First-principles data

Crystal; Symmetry; System; Functional; Remark; Result; experiment
Sr2Ta2O7; C2/m; N substituting for O (3-fold site), 1 in 21; HISS; doubtful; calculated widest gap near the Fermi level 3.362 eV; undoped Sr2Ta2O7 (Cmcm): band gap = 4.6 eV
Mo2V2S5Se3; Pm, monoclinic; point defect Sb_V (next to 1 S and 5 Se), 1 out of 4; GGA-PBEsol; doubtful; net spin moment of the cell 0.424 μB; -
Cd4HgS4Te; Cm; (010) surface, 8.4 Å film; Stillinger-Weber (force field); -; surface energy 0.77 J/m2; -
Bi2OS2; Cmme, orthorhombic; -; optPBE-vdW; -; "calculated widest gap near the Fermi level 0.964 eV; calculated gap between filled and empty levels 0.964 eV"; Bi2OS2 (tetragonal layered, CeOBiS2 type, P4/nmm): band gap = 0.99 eV (powder, diffuse reflectance)
Sr2Mg2AgAu3Zn2; C2, monoclinic; -; PET-MAD-S 1.6 (machine-learned potential); -; bulk modulus 56 GPa; -
ZnO2; Pa-3, cubic; point defect Re_Zn, 1 out of 8; HSE; -; "calculated gap between filled and empty levels 0.000 eV; net spin moment of the cell 7 μB; largest spin moment on one atom 0.739 μB"; -
211 MAX phase Nb2AlC; -; point defect Sn_Al, 1 out of 8; HSE; doubtful: it includes the strain energy of another functional's geometry; substitution energy 0.42 eV; -
Y3Au4Ga2 (110); C2/m, monoclinic; film 8.2 angstroms in thickness; HISS+SOC; doubtful: it includes the strain energy of another functional's geometry; surface energy 1.48 J/m2; -
RuCoNiAl3; P4mm, tetragonal; point defect Pb_Al (next to 6 Al, 4 Co and 4 Ni), 1 out of 12; AM05; -; "density of states within about 0.4 eV of the Fermi level 0.486 states/eV per atom; spin polarisation near the Fermi level 0.49 %; net spin moment of the cell 0.437 μB; largest spin moment on one atom 0.139 μB"; -
Ba4PBiO; I4mm, tetragonal; point defect Vac_P (q = 0), 35-site supercell; r2SCAN+rVV10; doubtful; "net spin moment of the cell 0.250 μB; largest spin moment on one atom 0.030 μB"; -
TiNbMoCo; Imm2; (010) surface, 8.5 Å film; PET-OMat-S (machine-learned potential); -; surface energy 2.05 J/m2; -
CuSnBiSe3 (001); P21/m, monoclinic; film 8.8 angstroms in thickness; r²SCAN; -; surface energy 0.18 J/m2; -
Sc8Si4TeSe3; R-3m, rhombohedral; -; PET-OMat-S (machine-learned potential); -; bulk modulus 71 GPa; -
Cr3GaHfSe8; R3m, rhombohedral; point defect H_i (q = 0), 26-site supercell; PBEsol+DMFT; -; "largest lasting moment of a d shell in the paramagnet 3.363 μB; largest instantaneous moment of a d shell 3.556 μB"; -
V2CuGa (010); P21/m, monoclinic; film 7.8 angstroms in thickness; r2SCAN+rVV10; -; surface energy 2.37 J/m2; -
Hf3Ni2Ge4; C2/m, monoclinic; -; PET-OMat-S (machine-learned potential); -; formation energy -0.56 eV/atom; -